Computed values

formula	symmetry	system	experiment	method	remark	result
calcium neodymium aluminum oxide CaNd2Al2O7	I4/mmm	-	-	HSE06 with spin-orbit coupling where it matters, at 300 K	without spin-orbit coupling	HSE06 electron DOS mass 0.59 m_e
aluminum antimonide AlSb	P42/mnm	-	AlSb (F-43m): Young's modulus = 83 GPa (polycrystal, 298 K); AlSb (zincblende, F-43m): shear modulus = 31.1 GPa (isotropic polycrystal average)	r2SCAN meta-GGA	-	shear elastic modulus 19 GPa; E 49 GPa
TaPd6Al intermetallic	P4/mmm	-	-	r2SCAN meta-GGA	-	formation energy from the elements -0.6 eV per atom
ZrNbRu2	Fm-3m	-	-	r2SCAN meta-GGA	-	mean surface energy of the equilibrium morphology 1.97 J/m²; flatness of the Wulff construction 1; Wulff shape elongation 1; equilibrium morphology sphericity 0.93; formation energy of a 5 nm nanoparticle -0.191 eV per atom
B3 La2 O9 Y1	C2/c	-	-	r2SCAN meta-GGA	-	cell volume per atom 12 Å3/atom
TiAuB	P-3m1	(0001) surface	-	r2SCAN meta-GGA	-	electron work function 3.9 eV
bismuth iron chloride BiFeCl4	P4/nnc	point defect V(Bi)⁰	-	r2SCAN meta-GGA	-	vacancy-induced change in total magnetic moment 0.00 μ_B
chalcopyrite MgGeSb2	-	-	-	HSE06 hybrid DFT	-	calculated smallest direct gap 1.00 eV; bandgap calculated with spin–orbit coupling (SOC) 0.82 eV
Cd16 Cu1 Ge8 P31 Si8	P1	-	-	r2SCANh	-	formation energy from the elements -0.2 eV per atom
strontium zinc oxide SrZnO2	P4/mmm	-	SrZnO2 (Pnma): band gap = 3.95 eV (nanostructure, optical absorption edge)	HSE06 hybrid DFT	-	calculated smallest direct gap 1.03 eV; bandgap calculated with spin–orbit coupling (SOC) 0.59 eV
As1 Nb1 O5	P4/n	-	-	an optimally tuned hybrid (PBE-based)	-	tuned fraction of short-range exact exchange 22.5 %; position variance ⟨r²⟩ − ⟨r⟩² of the tuning Wannier function 1.11 Å²
ZnBe2S3	Cmc21	P on S's site	-	r2SCAN, against HSE06's band edges	-	energy of the defect's acceptor level (E_VBM = 0) 1.20 eV; trap depth of the deepest defect level, relative to the nearest band edge 1.20 eV; acceptor-related photoluminescence band maximum ħω_max 3.00 eV; classical barrier for nonradiative carrier capture 4.11 eV
strontium silver technetium oxide Sr2AgTcO6	P21/c	-	-	DD-r2SCANH with spin-orbit coupling	-	calculated energy gap 1.2 eV
C3 N3 Ta5	C2/m	-	-	r2SCAN meta-GGA	-	density 12.85 g/cc; formation energy ΔEcp relative to the most competing phases 99 meV per atom; cohesive energy 7.86 eV per atom; DOS(EF) 0.25 per eV per atom
Cd2I3	P-3m1	-	-	r2SCAN+rVV10	-	total magnetic moment per atom 0.0 μB per atom
calcium ruthenium oxide Ca4Ru6O19	I23	-	-	r2SCAN meta-GGA	-	maximum local magnetic moment 1.34 μ_B; magnetisation μ0M 0.00 T; energy gain of the FM state over the most stable alternative spin configuration -164 meV per magnetic atom